ZnSe(110) (F-43m)/LaTaO4(001) (P21/c) interface, lattice match 2 / r2SCAN+rVV10 / ideal work of separation: 0.848 J/m2 / d_min (film–substrate): 1.94 Å / interface dipole: 1.89 eV
Fm-3m Pt(110) on Ia-3 La2O3(110) / r2SCAN+rVV10 / d_min (film–substrate): 2.06 Å / interface dipole: 3.13 eV
tetragonal Ni3Be2Zn2 (I4/mmm) / DFT (r2SCAN) / modulus of rigidity: 83 GPa / tensile modulus: 213 GPa
tetragonal Tl3Cd8In2Te5F11 (P-4m2) / r2SCAN+rVV10 / formation energy from the elements: -1.6 eV atom⁻¹
R-3c Al2O3(01-12) on P63mc GaN(10-10) / r2SCAN+rVV10 / ideal work of separation: 1.28 J/m2 / d_min (film–substrate): 1.92 Å / interface dipole: -0.279 eV
ZrO2-terminated BaZrO3(001) (cubic perovskite structure)–Ta(110) interface / r2SCAN+rVV10 / interfacial spacing d: 2.10 Å
monoclinic LaY2BiTa2O12 (P2/c) / DFT (r2SCAN) / formation energy from the elements: -3.1 eV atom⁻¹
CaCdHf2O6 (R-3) / DFT (r2SCAN) / modulus of rigidity: 59 GPa / tensile modulus: 156 GPa
cubic diamond (C) / DFT (r2SCAN) / modulus of rigidity: 548 GPa / tensile modulus: 1171 GPa [lab value: shear modulus = 534 GPa, Young's modulus = 1141 GPa (diamond, indenter tip)]
Nb on AlAs(001) / DFT (r2SCAN) / interface energy: 0.633 J/m2
Sc2O3(110) (bixbyite structure)–V(110) interface / r2SCAN+rVV10 (remark: this method failed a lab check: a work of adhesion's change between two substrates) / ideal work of separation: 2.00 J/m2 / metal–substrate work of adhesion Wa (not exceeding 2σ_metal): 2.00 J/m2 / contact angle: 108 °
ScPd3(100) (Pm-3m)/Ba2In2O5(100) (Ima2) interface / r2SCAN+rVV10 / d_min (film–substrate): 1.87 Å / interface dipole: 0.394 eV
a-SiO2/WO_x/a-HfO2 / DFT (r2SCAN) (remark: a learned potential made the glass) / E_form per cation w.r.t. crystalline oxide: 0.203 eV
Fm-3m TiN(100) on F-43m GaN(100) / r2SCAN+rVV10 (remark: this method failed a lab check: work of separation) / ideal work of separation: 3.23 J/m2
Ti2AlN (R-3m) / DFT (r2SCAN) / net magnetic moment μ: 0.0 Bohr magnetons per atom
TiO2(100) (P42/mnm)/CsPbBr3(100) (Pm-3m) interface / r2SCAN+rVV10 / ideal work of separation: 0.332 J/m2 / d_min (film–substrate): 2.92 Å / interface dipole: 1.06 eV